DFT results

Compound & Symmetry & System & experiment & Method & Remark & Result \\
\hline
C3H9ClPb & P21/m & - & - & HSE06+D3 & - & calculated lowest direct band-gap energy E_dir 5.174 eV \\
ordered CdS0.5Te0.5 & I-42d & - & - & Stillinger-Weber (force field) & - & volume 29.1 A^3/atom \\
Zr2PdMn3Al2 & P3m1 & - & - & HSE06 & - & volume 18.0 A^3/atom \\
Ba2Pd3O5 & Cmmm & at a pressure of 5 GPa & - & r²SCAN & - & near-Fermi-level density of states (DOS, window half-width ≈ 0.2 eV) 0.521 states/eV per atom \\
SbSeBr & P3m1 & - & - & HSE06+D3 & - & volume 30.3 A^3/atom \\
Ag2ReF6 & P-3m1 & - & - & PBEsol+SOC & - & calculated bandgap energy 0.40 eV \\
Ni2AuZn & I4/mmm & (001) in-plane biaxial strain of -2.25% & - & PBEsol & doubtful: the average over energy may be far from the value at the Fermi level itself, and can even change the other way & near-Fermi-level density of states (DOS, window half-width ≈ 0.2 eV) 0.890 states/eV per atom \\
TlSbF6 & R-3m & initial space group R-3m & - & WC & - & calculated lowest direct band-gap energy E_dir 4.994 eV \\
eta-AuSn4 & Ccce & +2% axial strain in the [010] direction & unstrained AuSn4 (Aea2): volume 24.84 Å³/atom (diffraction) & PET-MAD-S 1.6 (machine-learned potential) & - & volume 25.8 A^3/atom \\
Zr2Ti2Fe2As3 & Ima2 & - & - & PBEsol+DMFT & - & largest persistent d-electron local moment in the paramagnet 0.478 μB; instantaneous d-shell moment (maximum over sites) 1.865 μB; quasiparticle mass renormalization 1.383 \\
ordered Hf0.6Ti0.4Se1.4Te0.6 & P3m1 & - & - & r2SCAN+rVV10 & - & formation energy per atom -1.27 eV/atom \\
ordered Mg0.75Hg0.25Se0.5Te0.5 & Amm2 & - & - & HSE06 & - & calculated lowest direct band-gap energy E_dir 1.679 eV; median photon energy hν for optical transitions 5.971 eV \\
ordered Hf0.75Ti0.25S1.5Se0.5 & C2/m & - & - & r2SCAN+rVV10 & - & calculated bandgap energy 0.37 eV \\
WAl5 & R32 & +2% biaxial strain in the (10-10) plane & - & HSE06 & - & calculated bandgap energy 0.00 eV \\
UCo2Ge2 & I4/mmm & (001) in-plane biaxial strain of +1.6% & - & r²SCAN & - & near-Fermi-level density of states (DOS, window half-width ≈ 0.2 eV) 1.136 states/eV per atom; spin polarization near EF 46.43 %; largest local magnetic moment (spin contribution) 2.248 μB \\
ordered Ga1.5Al1.5N2P & P3m1 & -3% axial strain in the [11-20] direction & - & BEEF-vdW & - & near-Fermi-level density of states (DOS, window half-width ≈ 0.4 eV) 0.064 states/eV per atom \\